Task: estimate the SCAN result for a neutral arsenic vacancy defect (v_As) (site 2 of 3) in Al6PAs3Sb2 (space group Pm, monoclinic) (24-atom supercell).
Answer: calculated E_gap (HOMO-LUMO) 0.000 eV

Task: estimate the HSEsol result for the (010) surface of La6PSb5 (space group C2/m) (13.5 Å film).
Answer: density of electronic states g(E) within roughly 0.2 eV on either side of the Fermi level 0.158 states/eV per atom

Task: estimate the r2SCAN result for Cd4HgS4Te(100) (space group Imm2, orthorhombic) (8.5 Å thin film).
Answer: electron affinity χ 4.32 eV

In experiments on CdTe (F-43m), the ionisation energy is 5.8 eV.
Q: What does PBEsol+D3(BJ) give for the (001) surface of CdTe (space group Pnma) (15.3 Å film)?
A: The ionisation energy is 5.20 eV.

Task: estimate the PBEsol result for Rh3Cu(11-20) (space group P-6m2, hexagonal) (4.0 Å thin film).
Answer: vacuum work function 4.49 eV

Q: What does r2SCAN give for GaAl2N2P (space group P1)?
A: The calculated E_gap (HOMO-LUMO) is 0.067 eV.

Q: What does r2SCAN give for a neutral lanthanum vacancy defect (v_La) in La2NiPtO6 (space group P21/c, monoclinic) (40 atoms per supercell, pure elements as reference)?
A: The ΔEf is 11.76 eV.

When Mg0.25Zn0.75O (alloy, wurtzite, P63mc) is measured, the band gap is 3.8 eV (film, 300 K, optical absorption).
Q: What does r2SCAN+D4 give for a neutral oxygen vacancy defect (v_O) (site 1 of 2) in ordered Mg0.25Zn0.75O (space group Cmcm, orthorhombic) (32-atom supercell)?
A: The calculated max. energy gap near EF is 2.370 eV and the calculated E_gap (HOMO-LUMO) is 2.370 eV.

Q: What does r2SCAN+SOC give for the (111) surface of Pt3In8Ga (space group Pm-3m) (3.7 Å film)?
A: The vacuum work function is 4.15 eV.

Task: estimate the HSE06 result for tantalum replacing germanium (Ta_Ge) in spinel Ni2GeO4 (site fraction 1/4) (remark: doubtful: the moment doesn't fit the electron count, so bands are partly filled on this k-mesh).
Answer: calculated max. energy gap near EF 3.620 eV, calculated E_gap (HOMO-LUMO) 0.000 eV, net spin magnetic moment per cell 15.25 μ_B and largest single-site spin moment (m_max) 1.708 μ_B

Q: What does LDA give for the (001) surface of YSc2N3 (space group P4/nmm) (13.8 Å film)?
A: The calculated band gap Eg is 0.00 eV.

Q: What does MACE-MPA-0 (machine-learned potential) give for TlIn4I5 (space group Immm, orthorhombic)?
A: The bulk elastic modulus is 14 GPa.